Calculated properties

## Bi1 Sb3 Te6 (space group #6), 2D sheet, layer count 1
DFT-LDA results
computed smallest direct gap: 0.891 eV
experimental value: bulk Bi1 Sb3 Te6 (alloy, R-3m): band gap 0.17 eV (FTIR absorption edge)

## indium gallium phosphide InGa4P5 (space group #160), (11-20)-oriented surface, 7.8-Å-thick slab
LAK results
computed smallest direct gap: 2.153 eV

## cesium potassium tin chloride CsKSnCl6 (space group #216), (110)-oriented surface, 14.9-Å-thick slab
DFT-LDA results
computed smallest direct gap: 2.473 eV

## 3C-SiC, (110)-oriented surface, 9.3 Å slab, dangling bonds saturated with H
DFT-LDA results
computed smallest direct gap: 1.984 eV
experimental value: bulk SiC (cubic, F-43m): smallest direct gap 6.0 eV (300 K)